Simulation summary

CSiO4 (space group P21) | r2SCAN | lattice constant a 4.464 Å | lattice parameter b 4.295 Å | c lattice constant 6.158 Å
HfO6V2 (space group C2/m), Al substituting for vanadium (Al_V), substitution level 1/6 | HSE06 | lattice constant a 10.41 Å | lattice parameter b 3.361 Å | c lattice constant 7.064 Å | average bond length at the dopant site (5 nearest neighbors) 1.909 Å | lattice volume change on a per-atom basis 0.175 %
BaSi4O9 (space group P-6c2), Se substituting for Si (6-fold site), 1 in 8 | r2SCAN | lattice constant a 6.617 Å | c lattice constant 9.618 Å | average bond length at the dopant site (6 nearest neighbors) 2.017 Å | lattice volume change on a per-atom basis 5.944 %
Al3Ni4Zn (space group P4/mmm) | r2SCAN | lattice constant a 2.866 Å | c lattice constant 11.38 Å
CHf2NZr2 (space group Cmmm) | r2SCAN | lattice constant a 7.578 Å | lattice parameter b 7.708 Å | c lattice constant 3.331 Å | mass per unit volume 9.650 g/cm^3 | mean nearest-neighbour distance 2.260 Å | minimum interatomic distance 2.240 Å
Ti4WC4N (space group R-3m), S substituting for N, 1 in 4 | r2SCAN | lattice constant a 3.075 Å | c lattice constant 37.71 Å | average bond length at the dopant site (6 nearest neighbors) 2.325 Å | lattice volume change on a per-atom basis 2.643 %
BaO4Ru (space group P21/c), F substituting for O (F_O) (site 4 of 4), substitution level 1/16 | HSE06 | lattice constant a 7.332 Å | lattice parameter b 7.817 Å | c lattice constant 9.118 Å | avg. dopant–NN distance 1.972 Å | lattice volume change on a per-atom basis 0.161 %
ordered Cd0.5Zn1.5SnO4 (space group R-3m) | r2SCAN | lattice constant a 6.215 Å | c lattice constant 15.20 Å
Ag12Au3Cu (space group P4/mmm), Pb substituting for Ag (Pb_Ag) (site 1 of 5), substitution level 1/24 | r2SCAN (remark: doubtful: the k-mesh, or the interpolation on it, may be too coarse) | lattice constant a 4.076 Å | c lattice constant 16.65 Å
AuBiK2 (space group Cmcm), Si substituting for Bi (Si_Bi), substitution level 1/8 | HSE06 | lattice constant a 10.63 Å | lattice parameter b 7.995 Å | c lattice constant 6.722 Å | average bond length at the dopant site (2 nearest neighbors) 2.403 Å | lattice volume change on a per-atom basis -1.432 %
pyrite-type O2Pb (space group Pa-3), Ge substituting for Pb (Ge_Pb), doped with 25% germanium | r2SCAN | lattice constant a 5.199 Å | average bond length at the dopant site (6 nearest neighbors) 1.929 Å | lattice volume change on a per-atom basis -9.142 %
CoFeMnTi (space group F-43m) | r2SCAN (remark: doubtful) | lattice constant a 5.855 Å | mass per unit volume 7.202 g/cm^3 | mean nearest-neighbour distance 2.535 Å | minimum interatomic distance 2.535 Å
CuGe2Sr2 (space group C2/m) | r2SCAN | lattice constant a 11.53 Å | lattice parameter b 4.399 Å | c lattice constant 11.15 Å | mass per unit volume 5.031 g/cm^3 | mean nearest-neighbour distance 2.783 Å | β angle of the conventional unit cell 116.3 deg
S2SnSr (space group P21/m) | HSE06 | lattice constant a 4.347 Å | lattice parameter b 4.161 Å | c lattice constant 11.79 Å | mass per unit volume 4.216 g/cm^3 | mean nearest-neighbour distance 2.789 Å | β angle of the conventional unit cell 92.12 deg
chalcopyrite GeMgP2, Se substituting for Ge (Se_Ge), doped with 25% selenium | HSE06 | lattice constant a 5.780 Å | c lattice constant 10.86 Å | average bond length at the dopant site (4 nearest neighbors) 2.502 Å | lattice volume change on a per-atom basis 2.949 %
AgInSe2 (space group R-3m), Sc substituting for Ag (Sc_Ag), substitution level 1/7 | PBEsol | lattice constant a 3.951 Å | c lattice constant 19.44 Å | average bond length at the dopant site (6 nearest neighbors) 2.732 Å | lattice volume change on a per-atom basis 1.109 %
As2CaGa2 (space group P63/mmc), Bi substituting for As (Bi_As), doped with 25% bismuth | r2SCAN | lattice constant a 4.083 Å | c lattice constant 17.06 Å | average bond length at the dopant site (3 nearest neighbors) 2.679 Å | lattice volume change on a per-atom basis 7.584 %
Cu5Pt6Sb, (001) slab, thickness t ≈ 12 Å (ordered-cell indices) | PBEsol | lattice constant a 3.966 Å | lattice parameter b 7.105 Å | mean nearest-neighbour distance 2.608 Å | out-of-plane distance between the outermost atoms 10.08 Å
ordered In0.8Al0.2As0.2Sb0.8 (space group P1), Sn substituting for In (Sn_In) (site 4 of 4), substitution level 1/12 | r2SCAN | lattice constant a 4.514 Å | lattice parameter b 6.395 Å | c lattice constant 12.02 Å | average bond length at the dopant site (4 nearest neighbors) 2.867 Å | lattice volume change on a per-atom basis 1.172 %
zincblende HgTe, Ge substituting for Te (Ge_Te), substitution level 1/27 | r2SCAN | lattice constant a 6.555 Å | average bond length at the dopant site (4 nearest neighbors) 2.552 Å | lattice volume change on a per-atom basis -0.967 %
LaMg2N4Ta (space group Pmn21) | HSE06 | lattice constant a 7.378 Å | lattice parameter b 5.940 Å | c lattice constant 5.458 Å
CaO3Ru (space group P6322), In substituting for Ca (In_Ca), substitution level 1/6 | r2SCAN | lattice constant a 5.443 Å | c lattice constant 5.089 Å | average bond length at the dopant site (6 nearest neighbors) 2.238 Å | lattice volume change on a per-atom basis -1.762 %
Br2ClK (space group Cm) | PBEsol | lattice constant a 9.970 Å | lattice parameter b 4.765 Å | c lattice constant 6.239 Å
PdAl4Si (space group R-3m), Zn substituting for Al (4-fold site), 1 in 16 | r2SCAN | lattice constant a 4.204 Å | c lattice constant 20.48 Å | average bond length at the dopant site (4 nearest neighbors) 2.583 Å | lattice volume change on a per-atom basis -0.158 %
AsBi3S3 (space group P21/m) | r2SCAN | lattice constant a 8.330 Å | lattice parameter b 4.130 Å | c lattice constant 11.63 Å
Mn3AlB4 (space group Pmmm) | PBEsol | lattice constant a 2.796 Å | lattice parameter b 2.915 Å | c lattice constant 8.102 Å
TiCuAl (space group I4mm) | r2SCAN | lattice constant a 2.848 Å | c lattice constant 10.56 Å
C3Hf2Nb (space group P-3m1), Ta substituting for Hf (Ta_Hf), substitution level 1/8 | r2SCAN | lattice constant a 3.228 Å | c lattice constant 7.903 Å | average bond length at the dopant site (6 nearest neighbors) 2.258 Å | lattice volume change on a per-atom basis -0.957 %
Ti2Ir2Co2ZnIn (space group P-4m2), Cd substituting for Zn, 1 in 4 | r2SCAN | lattice constant a 4.338 Å | c lattice constant 6.129 Å | average bond length at the dopant site (8 nearest neighbors) 2.690 Å | lattice volume change on a per-atom basis 1.393 %
F6K2Pd (space group P-3m1), Ag substituting for Pd (Ag_Pd), substitution level 1/6 | r2SCAN | lattice constant a 5.721 Å | c lattice constant 4.616 Å | average bond length at the dopant site (6 nearest neighbors) 1.978 Å | lattice volume change on a per-atom basis 0.431 %
Ag2AlCoF7 weberite | r2SCAN | lattice constant a 7.201 Å | lattice parameter b 10.06 Å | c lattice constant 7.670 Å [measured: a = 7.252, b = 10.16, c = 7.601 Å (powder, on the paper's own axes)]
GaP, vanadium substituting for Ga, substitution level 1/27 | r2SCAN | lattice constant a 5.455 Å | average bond length at the dopant site (4 nearest neighbors) 2.370 Å | lattice volume change on a per-atom basis 0.194 %